{"compound": "cubic Cs2RbBiF6", "space_group": "No. 225", "method": "r2SCAN, from the elastic constants", "v_L (polycrystal) [km s⁻¹]": 2.82, "polycrystalline shear wave velocity v_s [km s⁻¹]": 1.19, "θ_D from the elastic constants C_ij [K]": 93}
{"compound": "hexagonal MoTc4N3", "space_group": "No. 187", "method": "PBEsol, from the elastic constants", "v_L (polycrystal) [km s⁻¹]": 7.78, "polycrystalline shear wave velocity v_s [km s⁻¹]": 4.28, "θ_D from the elastic constants C_ij [K]": 643}
{"compound": "hexagonal K2W3Mo3Se6", "space_group": "No. 174", "method": "r2SCAN, from the elastic constants", "v_L (polycrystal) [km s⁻¹]": 3.02, "polycrystalline shear wave velocity v_s [km s⁻¹]": 1.72, "θ_D from the elastic constants C_ij [K]": 170}
{"compound": "cubic RbPaS3", "space_group": "No. 221", "method": "r2SCAN+rVV10, from the elastic constants", "v_L (polycrystal) [km s⁻¹]": 4.91, "polycrystalline shear wave velocity v_s [km s⁻¹]": 2.68, "θ_D from the elastic constants C_ij [K]": 280}
{"compound": "rhombohedral Ti5Mo2C3N4", "space_group": "No. 160", "method": "r2SCAN, from the elastic constants", "v_L (polycrystal) [km s⁻¹]": 9.70, "polycrystalline shear wave velocity v_s [km s⁻¹]": 5.82, "θ_D from the elastic constants C_ij [K]": 894}
{"compound": "K2SnAs2S6", "space_group": "P-3", "method": "r2SCAN+rVV10, from the elastic constants", "v_L (polycrystal) [km s⁻¹]": 4.31, "polycrystalline shear wave velocity v_s [km s⁻¹]": 2.41, "θ_D from the elastic constants C_ij [K]": 266}
{"compound": "tetragonal ordered In0.5Ga0.5Te", "space_group": "No. 140", "method": "PBEsol, from the elastic constants", "v_L (polycrystal) [km s⁻¹]": 2.90, "polycrystalline shear wave velocity v_s [km s⁻¹]": 1.70, "θ_D from the elastic constants C_ij [K]": 183}
{"compound": "monoclinic RbTlS", "space_group": "No. 12", "method": "PBEsol, from the elastic constants", "v_L (polycrystal) [km s⁻¹]": 1.89, "polycrystalline shear wave velocity v_s [km s⁻¹]": 1.16, "θ_D from the elastic constants C_ij [K]": 110}
{"compound": "monoclinic BaP3", "space_group": "No. 12", "method": "r2SCAN+rVV10, from the elastic constants", "v_L (polycrystal) [km s⁻¹]": 4.65, "polycrystalline shear wave velocity v_s [km s⁻¹]": 2.63, "θ_D from the elastic constants C_ij [K]": 298}
{"compound": "tetragonal Yb4Sb2O", "space_group": "No. 139", "method": "r2SCAN, from the elastic constants", "v_L (polycrystal) [km s⁻¹]": 3.49, "polycrystalline shear wave velocity v_s [km s⁻¹]": 2.06, "θ_D from the elastic constants C_ij [K]": 233}
{"compound": "rhombohedral KZr3Te6", "space_group": "No. 148", "method": "r2SCAN, from the elastic constants", "v_L (polycrystal) [km s⁻¹]": 2.67, "polycrystalline shear wave velocity v_s [km s⁻¹]": 1.56, "θ_D from the elastic constants C_ij [K]": 140}
{"compound": "tetragonal SrRu2As2", "space_group": "No. 139", "method": "PBE, from the elastic constants", "v_L (polycrystal) [km s⁻¹]": 4.25, "polycrystalline shear wave velocity v_s [km s⁻¹]": 2.36, "θ_D from the elastic constants C_ij [K]": 276, "measured": "Debye temperature = 271 K (ThCr2Si2-type tetragonal, ceramic, calorimetric, low-temperature heat capacity)"}
{"compound": "trigonal LiScZn2Si2", "space_group": "No. 164", "method": "PBE, from the elastic constants", "v_L (polycrystal) [km s⁻¹]": 5.82, "polycrystalline shear wave velocity v_s [km s⁻¹]": 3.45, "θ_D from the elastic constants C_ij [K]": 447}
{"compound": "orthorhombic TiWP", "space_group": "No. 62", "method": "PBEsol, from the elastic constants", "v_L (polycrystal) [km s⁻¹]": 5.99, "polycrystalline shear wave velocity v_s [km s⁻¹]": 3.15, "θ_D from the elastic constants C_ij [K]": 430}
{"compound": "trigonal SbAs2", "space_group": "No. 164", "method": "r2SCAN, from the elastic constants", "v_L (polycrystal) [km s⁻¹]": 3.19, "polycrystalline shear wave velocity v_s [km s⁻¹]": 1.87, "θ_D from the elastic constants C_ij [K]": 188}
{"compound": "orthorhombic TiNiP", "space_group": "No. 62", "method": "PBEsol, from the elastic constants", "v_L (polycrystal) [km s⁻¹]": 7.56, "polycrystalline shear wave velocity v_s [km s⁻¹]": 4.20, "θ_D from the elastic constants C_ij [K]": 606}
{"compound": "KOH·2H2O", "space_group": "P4mm", "method": "r2SCAN+rVV10, from the elastic constants", "v_L (polycrystal) [km s⁻¹]": 4.89, "polycrystalline shear wave velocity v_s [km s⁻¹]": 2.73, "θ_D from the elastic constants C_ij [K]": 425}
{"compound": "triclinic BaIn2SiS6", "space_group": "No. 1", "method": "r2SCAN+rVV10, from the elastic constants", "v_L (polycrystal) [km s⁻¹]": 3.81, "polycrystalline shear wave velocity v_s [km s⁻¹]": 1.98, "θ_D from the elastic constants C_ij [K]": 221}
{"compound": "monoclinic La3SbSe3", "space_group": "No. 5", "method": "r2SCAN+rVV10, from the elastic constants", "v_L (polycrystal) [km s⁻¹]": 4.14, "polycrystalline shear wave velocity v_s [km s⁻¹]": 2.33, "θ_D from the elastic constants C_ij [K]": 253}
{"compound": "tetragonal RbHg2F6", "space_group": "No. 123", "method": "r2SCAN, from the elastic constants", "v_L (polycrystal) [km s⁻¹]": 4.04, "polycrystalline shear wave velocity v_s [km s⁻¹]": 1.87, "θ_D from the elastic constants C_ij [K]": 230}
{"compound": "orthorhombic Yb2ZrS4", "space_group": "No. 65", "method": "r2SCAN, from the elastic constants", "v_L (polycrystal) [km s⁻¹]": 4.33, "polycrystalline shear wave velocity v_s [km s⁻¹]": 2.68, "θ_D from the elastic constants C_ij [K]": 304}
{"compound": "BaCdSnTe4", "space_group": "I-4", "method": "r2SCAN, from the elastic constants", "v_L (polycrystal) [km s⁻¹]": 2.53, "polycrystalline shear wave velocity v_s [km s⁻¹]": 1.43, "θ_D from the elastic constants C_ij [K]": 138}
{"compound": "trigonal BaZn2(PO4)2", "space_group": "No. 150", "method": "r2SCAN, from the elastic constants", "v_L (polycrystal) [km s⁻¹]": 5.20, "polycrystalline shear wave velocity v_s [km s⁻¹]": 2.26, "θ_D from the elastic constants C_ij [K]": 306}
{"compound": "tetragonal KCuC2", "space_group": "No. 131", "method": "r2SCAN, from the elastic constants", "v_L (polycrystal) [km s⁻¹]": 4.80, "polycrystalline shear wave velocity v_s [km s⁻¹]": 2.60, "θ_D from the elastic constants C_ij [K]": 195}